First-principles data

Within DFT (PBEsol), tetragonal Ag4Mg (I4/m, No. 87) is found to have a phonon-limited electrical resistivity at 300 K in the lowest-resistivity direction of 2.75 micro-ohm cm, an electrical resistivity anisotropy ratio (max/min) of 1.04, a phonon contribution to the electrical resistivity at 77 K (Ziman formula) of 0.52 micro-ohm cm, a phonon-limited TCR at 300 K of 0.35 % per K, an electron momentum relaxation time at 300 K (Drude model) of 24.7 fs and a PBEsol plasma energy of 8.44 eV.
tetragonal Cl2PbTe2Tl (P4mm, No. 99) was studied in a learned potential, on a structure that the potential relaxed and DFT didn't, where its volume after relaxation with a machine-learning interatomic potential instead of DFT equals 29.09 Å³/atom, its MLIP formation energy (MLIP-relaxed structure, no DFT relaxation) equals -0.688 eV/atom and its MLP-predicted formation energy with respect to competing phases for a structure relaxed by the MLP only, without DFT equals 44 meV atom⁻¹.
SrCuSF (P4/nmm) was studied in DFT (r2SCAN), where its ρ equals 5.01 g/cc, its signed distance to the hull of all other phases (positive above) equals -17 meV atom⁻¹ and its E_coh per atom equals 4.69 eV/atom.
monoclinic BiO4Ta (P2/c, No. 13) was studied in DFT (r2SCAN), where its atomic volume equals 13.3 Å³/atom. Experimentally, BiO4Ta (Pnna) has a volume of 13.72 Å³/atom (diffraction).
cubic BiRhSc (F-43m, No. 216) was studied in r²SCAN+rVV10, where its ρ equals 9.10 g/cc, its signed distance to the hull of all other phases (positive above) equals -46 meV atom⁻¹, its E_coh per atom equals 4.98 eV/atom and its density of states at the Fermi level equals 0.85 per eV per atom.
hexagonal OTi3 (P6322, No. 182) was studied in DFT (r2SCAN), where its atomic volume equals 13.6 Å³/atom. As measured, OTi3 (P-31c) has a volume of 13.72 Å³/atom (diffraction).
Within DFT (PBEsol), orthorhombic Ga2Li (Imma, No. 74) is found to have a magnetic moment of 0.00 Bohr magnetons per atom.
Within DFT (r2SCAN), Li5Pt6P6 (Im-3m) is found to have a ρ of 8.88 g/cc, an E_coh per atom of 4.38 eV/atom and a density of states at the Fermi level of 0.106 per eV per atom.
rock salt MgS (Fm-3m, No. 225) was studied in DFT (r2SCAN), where its ρ equals 2.65 g/cc and its signed distance to the hull of all other phases (positive above) equals -846 meV atom⁻¹. Experiment gives it a density of 2.68 g/cm³ (pycnometry).
Within DFT (r2SCAN), BeAs9 (P3m1) is found to have an atomic volume of 22.1 Å³/atom.
Li2ZnGe3 (P3m1) was studied in DFT (r2SCAN), where its width of the spectral range with hyperbolic behavior equals 0.14 eV, its chroma C* equals 3, its lightness in CIE L*a*b* colour space equals 77, its a* (CIE 1976 L*a*b*) equals -3, its CIE 1976 colour parameter b* equals 0.00 and its smallest principal plasma frequency ħω_p equals 1.98 eV.
tetragonal Au2O4Pd (P4/m, No. 83) (temperature: 300) was studied in Boltzmann equation in PET-MAD, on a structure that the potential relaxed and DFT didn't, where its directionally averaged lattice contribution to the thermal conductivity at 300 K (MLFF + BTE) equals 66.15 W/(m·K), its phonon thermal conductivity in the direction of highest conductivity at 300 K from Boltzmann transport calculations with an ML potential equals 145.07 W/(m·K), its MLIP-BTE phonon thermal conductivity at 300 K, minimised over all directions equals 26.69 W/(m·K), its anisotropy factor κ_lat(max)/κ_lat(min) at T = 300 K from the BTE with MLIP force constants equals 5.44, its κ_L,avg (300 K, isotopically pure, BTE, MLIP) equals 67.97 W/(m·K) and its mean relative phonon linewidth at 300 K (BTE, machine-learning potential) equals 0.4 %.